{"formula": "Ba4BiBrTe2", "sg": "I4/mmm, no. 139", "xc": "r2SCAN+D4", "hole effective mass (harmonic mean over directions) [m_e]": 0.363}
{"formula": "ordered Zn0.5Hg0.5S", "sg": "Pmn21, no. 31", "case": "under biaxial strain of -0.75% in the (001) plane", "xc": "PET-OMAD-S (machine-learned potential)", "remark": "without LO-TO splitting", "maximum zone-center phonon frequency (no LO-TO splitting) [1/cm]": 329}
{"formula": "SrSnO3", "sg": "Imma", "case": "+2.25% shear strain between [010] and [100]", "xc": "GGA-PBEsol", "total (electronic + ionic) dielectric constant": 20.1, "experiment": "unstrained SrSnO3 (perovskite, Pnma): static permittivity 18 (ceramic, 293 K, at 1 MHz)"}
{"formula": "AgAuCu2", "sg": "P2/m, no. 10", "xc": "MS-PBEl", "volume [A^3/atom]": 14.5}
{"formula": "ordered Sn0.25Ge0.75", "sg": "P3m1, no. 156", "xc": "LDA", "calculated electronic band gap [eV]": 0.00}
{"formula": "AuH2Li", "sg": "R-3m, no. 166", "case": "+3% uniaxial deformation along [0001]", "xc": "PET-MAD-S 1.6 (machine-learned potential)", "E(ε) − E(0) [meV/atom]": 2.478, "uniaxial stress (+ tensile, − compressive) [GPa]": 2.448}
{"formula": "AsB4PSb2", "sg": "Amm2, no. 38", "case": "+1.5% biaxial strain in (010), no Poisson relaxation", "xc": "r²SCAN", "calculated minimum direct band gap [eV]": 0.814}
{"formula": "AsCu2", "sg": "P4/nmm, no. 129", "xc": "mBEEF", "volume [A^3/atom]": 13.6, "experiment": "volume 14.21 Å³/atom (diffraction)"}
{"formula": "Ga4InP4Sb", "sg": "R3m, no. 160", "xc": "HISS", "calculated electronic band gap [eV]": 0.00}
{"formula": "BeMgPbSnTe4", "sg": "P2/m, no. 10", "xc": "GGA-PBEsol", "E_form [eV/atom]": -0.29}
{"formula": "ordered Hf5Zn0.5Cd0.5", "sg": "I4/mmm, no. 139", "xc": "r2SCAN+SOC", "E_form [eV/atom]": -0.01}
{"formula": "Co2NiAl", "sg": "P4/mmm", "case": "-2% uniaxial strain along [110]", "xc": "HSE", "DOS within ~0.2 eV of EF [states/eV per atom]": 0.270, "spin polarization around the Fermi energy [%]": 2.09, "highest spin magnetic moment among all atomic sites [μB]": 1.978, "E(ε) − E(0) [meV/atom]": 5.720, "uniaxial stress (+ tensile, − compressive) [GPa]": -8.148}
{"formula": "AlCaH6Na", "sg": "F-43m, no. 216", "xc": "RPA@r2SCAN", "E_form [eV/atom]": -0.34}
{"formula": "O6SrW2", "sg": "C2/m, no. 12", "case": "under biaxial strain of -1.5% in the (001) plane", "xc": "GGA-PBEsol", "frequency of the lowest Γ-point optical mode (negative values denote imaginary frequencies) [1/cm]": 108.7}
{"formula": "As4Ga3In2Sb", "sg": "Cm, no. 8", "xc": "r2SCAN+D3(BJ)", "calculated minimum direct band gap [eV]": 0.309}
{"formula": "Cs2Cu2Cl2IBr", "sg": "Amm2", "case": "+1.5% uniaxial strain along [001]", "xc": "r²SCAN", "frequency of the lowest Γ-point optical mode (negative values denote imaginary frequencies) [1/cm]": 36.59}